VTi3Si4 in Pmmm was studied in r2SCAN, where its density of states N(E) averaged over approximately EF ± 0.4 eV equals 0.589 states/eV per atom.
Measurements on Mg2As2O7 (C2/m) find a volume of 11.77 Å³/atom (diffraction). Within PBEsol, thortveitite-type Mg2As2O7 is found to have an atomic volume of 11.9 Å³ per atom.
the ordered In0.5Ga0.5Te(11-20) surface in R-3m, no. 166 (slab thickness = 4.2 Å) was studied in r2SCAN+SOC (remark: doubtful: it includes the strain energy of another functional's geometry), where its surface energy per unit area equals 0.08 J/m^2.
SiTe2 in I-42d was studied in PBEsol, where its atomic volume equals 32.1 Å³ per atom.
Mg2 O8 Pt3 in R-3m, no. 166 was studied in PBEsol, where its frequency of the lowest Γ-point optical mode (negative values denote imaginary frequencies) equals 134.2 1/cm, its ⟨ε∞⟩ equals 5.869 and its zero-frequency electronic refractive index (directional average) equals 2.423.
Within PBE, Al1 Ga1 In2 Sb4 in Cm, no. 8 is found to have a lattice constant a of 15.05 angstrom, a length of lattice vector b of 4.540 angstrom, a lattice constant c of 7.884 angstrom, a ρ_calc of 5.089 g/cm3, a mean distance to the closest neighbouring atom of 2.739 angstrom and a cell angle beta (conventional cell) of 99.95 degrees.
Within PBE+D3(BJ), the Ga2 In1 P3(11-20) surface in P3m1, no. 156 (slab thickness = 7.9 Å) is found to have a calculated bandgap of 1.29 eV.
A (110) film of Cl1 Cu1 (thickness t ≈ 9 Å) was studied in WC, where its calculated Eg (direct) equals 1.141 eV.
Within PET-OMat-S (machine-learned potential), the (110) surface of MnV in Pm-3m (12.1 Å film) is found to have a surface energy per unit area of 2.95 J/m^2.
Within PBE, Ba2 Mo1 O8 Ru1 Sr2 in Amm2, no. 38 is found to have an E_form of -2.32 eV per atom.
Al1 B1 Ca1 O6 Sn1 in R3, no. 146 was studied in SevenNet-0 (machine-learned potential), where its E_form equals -2.42 eV per atom.
Within rev-vdW-DF2, ordered Sn0.5Ge0.5Se in Pmc2_1, no. 26 is found to have an atomic volume of 25.4 Å³ per atom.